Computed values

compound; space group; system; theory; V/N [A^3/atom]; expt.
CaAl2TiO6; R-3; -; r2SCAN; 11.7; -
ScTiZn; P4/nmm; -; BEEF-vdW; 18.5; -
kotulskite (PdTe); -; -; LDA; 20.6; volume 21.17 Å³/atom (diffraction)
Ga7P2Bi3Sb2; R3m; -; PET-MAD-S 1.6 (machine-learned potential); 27.6; -
ordered CdS0.8Se0.2; R3m; at 2 GPa; HSE06; 25.3; -
ordered Ge0.5Sn0.5S1.5Te0.5; P3m1; -1.5% biaxial strain in the (0001) plane; rev-vdW-DF2; 22.9; -
RbScTe2; R-3m; -; r2SCAN+D3(BJ)-ATM; 33.7; -
ordered Sn0.25Ge0.125Si0.625; P3m1; -1.6% biaxial strain in the (0001) plane; OFR2; 23.0; -